Computed values

Q: What does PET-OMat-S (machine-learned potential) give for orthorhombic VNb (space group Pmm2)?
A: The atomic volume is 16 Å3/atom.

Q: What does r2SCAN+D3(BJ)-ATM give for triclinic C16H4Cl4N4 (space group P-1) (at 2 GPa)?
A: The atomic volume is 11 Å3/atom.
In the lab, C16H4Cl4N4 (P-1) at ambient pressure shows a volume of 12.89 Å³/atom (296 K, diffraction).

Q: What does LDA give for tetragonal strontium hafnium oxide (space group I4/mcm) (+0.75% uniaxial strain along [110])?
A: The calculated min. direct gap is 3.989 eV.
Experimentally, SrHfO3 (Pnma) has a band gap of 6.1 eV (film, spectroscopic ellipsometry).

Task: estimate the SevenNet-0 (machine-learned potential) result for rhombohedral Mg2Sc3GaO8 (space group R-3m) (remark: without LO-TO splitting).
Answer: highest Γ-point phonon frequency 617 1/cm

Task: estimate the r2SCAN result for rhombohedral Mg3Hg5S8 (space group R3m).
Answer: CBM effective mass 0.10 m_0

Task: estimate the N12 result for alpha-magnesium pyrovanadate (-3% uniaxial strain along [010], other dimensions held).
Answer: calculated min. direct gap 3.094 eV

Q: What does r2SCAN give for orthorhombic ZrPtSi (space group Pnma) (+1.2% uniaxial strain along [100])?
A: The atomic volume is 16 Å3/atom.
When unstrained ZrPtSi (Pnma) is measured, the volume is 16.17 Å³/atom (295 K, diffraction).

Q: What does LDA give for Mn2Ga3 (space group P-3m1) (-3.6% biaxial strain in the (0001) plane, other dimensions held)?
A: The DOS within ~0.2 eV of E_F is 0.521 states/eV per atom, the spin polarization near the Fermi level is 16.60 %, the maximum atom-resolved spin moment is 1.269 μB, the MAE (positive for easy axis) is 0.010 meV atom⁻¹, the MAE per unit volume (positive for easy-axis anisotropy) is 0.128 MJ/m³ and the element-resolved orbital moment for the most magnetic element is 0.030 μB.

Q: What does vdW-DF give for cubic methane (space group I-43m) (remark: doubtful)?
A: The hole effective mass (harmonic mean over directions) is 2.507 m_0.

Task: estimate the HSE06 result for orthorhombic scandium digermanide (space group Cmcm).
Answer: DOS within ~0.2 eV of E_F 0.315 states/eV per atom

Q: What does HSE06 give for orthorhombic PbCd3SeTe3 (space group Pmm2)?
A: The lattice constant a is 4.710 Å, the lattice parameter b is 9.253 Å, the cell parameter along the c axis is 6.704 Å, the ρ_calc is 5.718 g/cc and the average distance from each atom to its closest neighbor is 2.796 Å.

Task: estimate the rev-vdW-DF2 result for trigonal Ge2Zn2SeTe3 (space group P3m1).
Answer: atomic volume 32 Å3/atom